Calculated properties

formula  symmetry  case  method  remark  result  experimental value
monoclinic Ti4Pt3NiSi8  Pm  -  PBE  -  unit-cell edge length a 5.794 Å; length of lattice vector b 3.627 Å; lattice constant c 11.72 Å; mass density 7.167 g cm⁻³; average nearest-neighbor distance 2.442 Å; ∠(a, c) of the conventional cell 94.12 °  -
tetragonal Ba3TaTi2O9  P4/mmm  -  PBE  -  unit-cell edge length a 4.054 Å; lattice constant c 12.24 Å; mass density 6.870 g cm⁻³; average nearest-neighbor distance 2.166 Å  -
trigonal Pb2SnS2Se  P3m1  -  PBE  -  unit-cell edge length a 4.258 Å; lattice constant c 10.45 Å; mass density 6.846 g cm⁻³; average nearest-neighbor distance 2.974 Å  -
monoclinic Ga5PAs2Sb2  Cm  -  PBE  -  unit-cell edge length a 21.61 Å; length of lattice vector b 4.165 Å; lattice constant c 5.879 Å; mass density 5.040 g cm⁻³; average nearest-neighbor distance 2.496 Å; ∠(a, c) of the conventional cell 105.8 °  -
monoclinic PtNi3Ge4  Pm  +4.5% biaxial strain in the (001) plane  PBE  -  unit-cell edge length a 5.713 Å; length of lattice vector b 3.721 Å; lattice constant c 5.667 Å; mass density 9.121 g cm⁻³; average nearest-neighbor distance 2.418 Å; minimum distance from Ge to its nearest neighbors 2.359 Å  -
orthorhombic BaAgMn2F7  Imma  -  PBE+U  -  unit-cell edge length a 7.833 Å; length of lattice vector b 8.206 Å; lattice constant c 11.07 Å  -
monoclinic La4TeS3O4  Cm  -1% biaxial strain in the (100) plane  PBE  -  unit-cell edge length a 6.086 Å; length of lattice vector b 13.45 Å; lattice constant c 6.000 Å; mass density 5.701 g cm⁻³; average nearest-neighbor distance 2.349 Å; minimum distance from S to its nearest neighbors 2.137 Å  -
rhombohedral Si2C3  R3m  at 3 GPa  r2SCAN+rVV10  -  unit-cell edge length a 2.780 Å; lattice constant c 41.66 Å; mass density 3.294 g cm⁻³; average nearest-neighbor distance 1.733 Å; minimum distance from Si to its nearest neighbors 1.766 Å; distance from silicon to the furthest atom in its first coordination sphere 2.369 Å  -
monoclinic W4S5Se3  Pm  -0.5% biaxial strain in the (001) plane  PBE+D3(BJ)  -  unit-cell edge length a 5.511 Å; length of lattice vector b 3.183 Å; lattice constant c 12.43 Å; mass density 8.627 g cm⁻³; average nearest-neighbor distance 2.436 Å; minimum distance from Se to its nearest neighbors 2.520 Å  -
orthorhombic W2Ti2Si3Ge  Pmm2  -2% biaxial strain in the (010) plane  PBEsol  -  unit-cell edge length a 2.980 Å; length of lattice vector b 8.160 Å; lattice constant c 4.685 Å; mass density 9.040 g cm⁻³; average nearest-neighbor distance 2.604 Å; minimum distance from Ti to its nearest neighbors 2.602 Å  -
rhombohedral GeBi2Sb2I2  R-3m  -2.4% biaxial strain in the (0001) plane  rev-vdW-DF2  -  unit-cell edge length a 4.269 Å; lattice constant c 43.36 Å; mass density 7.191 g cm⁻³; average nearest-neighbor distance 3.078 Å; minimum distance from Ge to its nearest neighbors 2.956 Å; distance from germanium to the furthest atom in its first coordination sphere 2.956 Å  -
orthorhombic SiGe  Imm2  -  PBE  -  unit-cell edge length a 3.962 Å; length of lattice vector b 3.966 Å; lattice constant c 16.76 Å; mass density 3.812 g cm⁻³; average nearest-neighbor distance 2.410 Å  -
tetragonal GdFe4C4  P4_2/n  -  PBE+U  -  unit-cell edge length a 7.012 Å; lattice constant c 3.587 Å  -
CoNiSi4  R-3m  +1.5% uniaxial strain along [11-20]  PBE  -  unit-cell edge length a 3.803 Å; lattice constant c 18.63 Å; mass density 4.863 g cm⁻³; average nearest-neighbor distance 2.310 Å; minimum distance from Ni to its nearest neighbors 2.344 Å; distance from nickel to the furthest atom in its first coordination sphere 2.368 Å  -
CuMnO2  C2/m  -  PBEsol  not the ground state  unit-cell edge length a 5.534 Å; length of lattice vector b 2.879 Å; lattice constant c 5.847 Å; mass density 5.521 g cm⁻³; average nearest-neighbor distance 1.849 Å; ∠(a, c) of the conventional cell 103.6 °  a = 5.592, b = 2.883, c = 5.892 Å (on the paper's own axes), density = 5.49 g/cm³ (crednerite, calculated from cell)
trigonal MgZnO2  P3m1  P3m1 order with 50% unlike pairs  LDA  -  unit-cell edge length a 3.232 Å; lattice constant c 15.21 Å; mass density 4.407 g cm⁻³; average nearest-neighbor distance 1.951 Å  -
hexagonal Pt2Au2CdGe  P-6m2  at 3 GPa  PBE  -  unit-cell edge length a 4.595 Å; lattice constant c 5.590 Å; mass density 15.75 g cm⁻³; average nearest-neighbor distance 2.699 Å; minimum distance from Cd to its nearest neighbors 2.653 Å; distance from cadmium to the furthest atom in its first coordination sphere 2.998 Å  -
monoclinic SnSi6Ge7  C2  -0.5% biaxial strain in the (100) plane  PBEsol  -  unit-cell edge length a 12.59 Å; length of lattice vector b 5.589 Å; lattice constant c 8.834 Å; mass density 4.294 g cm⁻³; average nearest-neighbor distance 2.407 Å; minimum distance from Si to its nearest neighbors 2.389 Å  -
In4AlPAs4  Cm  -  r2SCAN  -  unit-cell edge length a 14.02 Å; length of lattice vector b 4.217 Å; lattice constant c 10.36 Å; mass density 5.091 g cm⁻³; average nearest-neighbor distance 2.547 Å; ∠(a, c) of the conventional cell 119.5 °  -
orthorhombic MoPt2Si3  Pmc2_1  -  PBEsol  -  unit-cell edge length a 3.487 Å; length of lattice vector b 9.137 Å; lattice constant c 5.463 Å; mass density 10.88 g cm⁻³; average nearest-neighbor distance 2.432 Å; minimum distance from Mo to its nearest neighbors 2.517 Å  a = 3.484, b = 9.151, c = 5.482 Å (293 K, diffraction, on the paper's own axes)
MgZn3O4  P3m1  -3% uniaxial strain along [0001]  PBE  -  unit-cell edge length a 3.324 Å; lattice constant c 10.20 Å; mass density 4.837 g cm⁻³; average nearest-neighbor distance 1.994 Å; minimum distance from O to its nearest neighbors 1.984 Å; distance from oxygen to the furthest atom in its first coordination sphere 2.014 Å  -
HoGdOs  Pnma  -  PBE+U  -  unit-cell edge length a 7.452 Å; length of lattice vector b 4.410 Å; lattice constant c 8.921 Å  -
trigonal TaNbSi2C4  P3m1  P3m1 order with 40% unlike pairs  PBEsol  -  unit-cell edge length a 3.204 Å; lattice constant c 10.96 Å; mass density 6.441 g cm⁻³; average nearest-neighbor distance 1.956 Å  -
orthorhombic Hf3Zr2N5  Immm  -  PBEsol  -  unit-cell edge length a 3.191 Å; length of lattice vector b 4.517 Å; lattice constant c 16.01 Å; mass density 11.34 g cm⁻³; average nearest-neighbor distance 2.238 Å; minimum distance from Hf to its nearest neighbors 2.225 Å  -